First-principles data

RbCuMnS2 (I-4m2) by PBEsol => max. atomic spin moment m<sub>s</sub> 4.003 μ_B
Sn<sub>2</sub>PbSi (Pmm2, no. 25), under uniaxial strain of +1.5% in the [010] direction by PBEsol => average volume per atom 32.4 Å³ per atom
SnGe<sub>7</sub> (R3m, no. 160), ε<sub>biax</sub> = -1.5% in the (0001) plane by MACE-MPA-0 (machine-learned potential) => energy difference ΔE with respect to the unstrained lattice 4.810 meV per atom, mean biaxial stress (tension positive) -2.157 GPa
In<sub>2</sub>AlAs<sub>2</sub>Sb (P3m1, no. 156), ε<sub>biax</sub> = -1.6% in the (0001) plane by PBEsol => a-axis lattice constant 4.240 angstrom, lattice constant c 10.70 angstrom, D<sub>calc</sub> 5.265 g/cm^3, mean nearest-neighbour (NN) spacing 2.571 angstrom, minimum first-shell distance around Sb 2.723 angstrom, longest Sb–neighbour distance in the first coordination sphere 2.799 angstrom
Fe<sub>3</sub>Co<sub>2</sub>Ni (P4/mmm, no. 123) by PBE (remark: doubtful: the average over energy may be far from the value at the Fermi level itself, and can even change the other way) => average DOS within approximately ±0.2 eV of the Fermi level 1.000 states/eV per atom, near-E<sub>F</sub> spin polarization -73.54 %
CaI<sub>2</sub> (Pnnm, no. 58), under uniaxial strain of -0.8% in the [010] direction by PBEsol => average volume per atom 39.7 Å³ per atom
ZnSiO3 (Ibam), -1% uniaxial strain along [010] by LDA => hole eff. mass (directional harmonic avg.) 1.628 m_0
Ge<sub>3</sub>Si<sub>3</sub>N<sub>8</sub> (P-6, no. 174), under uniaxial strain of -1% in the [0001] direction by PET-OMat-S (machine-learned potential) => average volume per atom 11.5 Å³ per atom
RbMgBi (P4/nmm, no. 129) by PBEsol => average volume per atom 35.1 Å³ per atom
VTaC2 (P-6m2) by MACE-MPA-0 (machine-learned potential) => shear modulus (VRH average) 175.7 GPa, VRH Young's modulus 449.8 GPa, second-order elastic constant C<sub>11</sub> 581.4 GPa, second-order elastic constant C<sub>12</sub> 192.1 GPa, second-order elastic constant C<sub>13</sub> 254.9 GPa, second-order elastic constant C<sub>33</sub> 498.1 GPa
SiO<sub>2</sub> (Ima2, no. 46) by rigid-ion Morse (force field) (remark: doubtful) => average volume per atom 19.0 Å³ per atom [expt.: SiO2 (P3221): volume = 12.58 Å³/atom (298 K, diffraction)]
GeSiAs<sub>2</sub>O (Cc, no. 9) by PBEsol => calculated direct band gap 0.964 eV
TiMoRe<sub>2</sub> (Fm-3m, no. 225) by PBE => average DOS within approximately ±0.2 eV of the Fermi level 0.398 states/eV per atom, Fermi-surface average of v<sub>F</sub> 4.083 10⁵ m/s
GeSi<sub>5</sub> (I-4m2, no. 119), ε<sub>biax</sub> = -0.75% in the (001) plane by GFN1-xTB (tight binding) (remark: without LO-TO splitting) => maximum zone-center phonon frequency (no LO-TO splitting) 446 cm-1
Pt<sub>8</sub>GeSi<sub>7</sub> (Cm, no. 8), ε<sub>biax</sub> = +1% in the (010) plane by PBEsol => average volume per atom 15.3 Å³ per atom
MgCuGe<sub>2</sub>O<sub>6</sub> (R3, no. 146), under an applied pressure of 6 GPa by PBE+D3 => magnetic moment per atom 0.10 μ_B/atom
InGaP<sub>2</sub> (P3m1, no. 156) by PBEsol (remark: without LO-TO splitting) => maximum zone-center phonon frequency (no LO-TO splitting) 353 cm-1 [expt.: InGaP2 (alloy, F-43m): highest zone-centre phonon = 372 cm⁻¹ (infrared transmission)]
Ga<sub>2</sub>AlPAs<sub>2</sub> (P3m1, no. 156) by HSE06@PBE => calculated direct band gap 1.543 eV
La<sub>3</sub>In<sub>4</sub>Cl (I4/mcm, no. 140), ε<sub>biax</sub> = -3% in the (100) plane by PBEsol => average volume per atom 25.9 Å³ per atom
CSiO<sub>4</sub> (R-3m, no. 166) by PBE => average volume per atom 13.6 Å³ per atom
TaVSe<sub>5</sub> (I4mm, no. 107) by PBEsol => magnetic moment per atom 0.01 μ_B/atom
Li<sub>2</sub>Ga (P-62m, no. 189) by PBEsol (remark: doubtful) => average volume per atom 15.7 Å³ per atom [expt.: Li2Ga (Cmcm): volume = 15.83 Å³/atom (diffraction)]
GeBiSbTe4, free-standing 2D crystal by PBEsol => electron band mass 0.11 m_0
SnPt<sub>2</sub>Se<sub>6</sub> (P-3m1, no. 164), ε<sub>biax</sub> = +1% in the (0001) plane by r²SCAN+D3(BJ) => average volume per atom 22.8 Å³ per atom
Pb<sub>3</sub>C<sub>2</sub>Ge (P3m1, no. 156), ε<sub>biax</sub> = -0.75% in the (0001) plane by MACE-MPA-0 (machine-learned potential) => average volume per atom 22.4 Å³ per atom
InAl<sub>2</sub>Sb<sub>3</sub> (P1, no. 1), under uniaxial strain of +3% in the [001] direction by r²SCAN => hole eff. mass (directional harmonic avg.) 0.141 m_0, energy difference ΔE with respect to the unstrained lattice 6.810 meV per atom, uniaxial stress (tension positive) 2.293 GPa
ZnSiN<sub>2</sub> (P3m1, no. 156), ε<sub>biax</sub> = +1.2% in the (0001) plane by PBE0@PBE => calculated energy gap 2.82 eV
MnNi<sub>3</sub>B<sub>2</sub>C<sub>2</sub> (P-6m2, no. 187) by LDA => average DOS within approximately ±0.2 eV of the Fermi level 0.607 states/eV per atom, near-E<sub>F</sub> spin polarization 3.96 %
NbSe<sub>2</sub>Br<sub>2</sub> (C2/m, no. 12), ε<sub>biax</sub> = +2.4% in the (001) plane by HSE06@PBE => calculated direct band gap 1.272 eV
Ga4AlAs5 (Imm2), -2.25% uniaxial strain along [100] by SevenNet-0 (machine-learned potential) => average volume per atom 23.5 Å³ per atom
InVO<sub>3</sub> (R32, no. 155) by r²SCAN (remark: doubtful: it includes the strain energy of another functional's geometry) => formation energy per atom -2.17 eV atom⁻¹
Au<sub>3</sub>Bi<sub>3</sub>In<sub>2</sub>Sn (P3m1, no. 156), ε<sub>biax</sub> = +2% in the (0001) plane by PET-OMAD-S (machine-learned potential) => energy difference ΔE with respect to the unstrained lattice 2.021 meV per atom, mean biaxial stress (tension positive) 0.539 GPa